AgBiBr4 (P2/m) (at 1 GPa) was studied in PBE0@PBE, where its computed bandgap equals 3.25 eV. Hf3Zr3C2N2 (Pm) (+1.6% biaxial strain in the (010) plane) was studied in PW91, where its computed bandgap equals 0.00 eV. As measured, ZnS (P63mc) has a band gap of 3.85 eV (4H). Within HSE06@PBE, 4H-zinc sulphide (started as P63mc (form 2)) is found to have a computed bandgap of 3.44 eV. When Mn2SeTe (alloy, P63mc) is measured, the band gap is 2.7 eV (film, UV-visible optical transmission). Within PBEsol, Mn2SeTe (P2/m) (-3% uniaxial strain along [001]) is found to have a computed bandgap of 0.21 eV. When SrTiO3 (I4/mcm) is measured, the band gap is 3.26 eV (perovskite, single crystal, 3 K, optical absorption). Within GLLB-SC, tetragonal SrTiO3 (I4/mcm) is found to have a computed bandgap of 4.03 eV. As$_{2}$CoMnNa$_{2}$ (P$\bar{4}$m2) was studied in PBE (remark: doubtful), where its computed bandgap equals 0.00 eV. MoSe$_{2}$Te$_{2}$W (P$\bar{6}$m2) was studied in HSE06@PBE (remark: doubtful: the step to a band edge, which was taken from another method's bands, may not hold here), where its computed bandgap equals 1.21 eV. A 2D form of ordered Ge$_{0.5}$Sn$_{0.5}$I$_{2}$ was studied in PBE+D3(BJ), where its computed bandgap equals 1.86 eV. Within PBE, Mg2STe (P4/mmm) (at 2 GPa) is found to have a computed bandgap of 1.01 eV. Within RPBE+D3, AuInS$_{3}$ (C2/c) (+2.4% biaxial strain in the (100) plane) is found to have a computed bandgap of 0.58 eV. S$_{5}$Se$_{5}$Sn$_{3}$Ti$_{2}$ (P3m1) (+3% biaxial strain in the (0001) plane, other dimensions held) was studied in optB88-vdW (remark: doubtful: the gap is so narrow that the bands may be crossed or inverted), where its computed bandgap equals 0.05 eV. Within WC+SOC, NiAs-type rhodium monotelluride is found to have a computed bandgap of 0.00 eV. BiNiO$_{2}$S (P4mm) was studied in PBE, where its computed bandgap equals 0.00 eV. ordered In$_{0.5}$Al$_{0.5}$Sb (P3m1) (+1% biaxial strain in the (0001) plane) was studied in HSE06, where its computed bandgap equals 0.96 eV. Experimentally, unstrained BAs (cubic (zinc blende), F-43m) has a band gap of 1.82 eV (single crystal, 300 K, UV-visible absorption). Within GW (G₀W₀@PBE), zinc-blende boron arsenide (+1.12% shear strain between [110] and [001]) is found to have a computed bandgap of 1.72 eV. Within optB86b-vdW, LiNbNCl (P-6m2) (+2.4% biaxial strain in the (0001) plane, other dimensions held) is found to have a computed bandgap of 0.00 eV.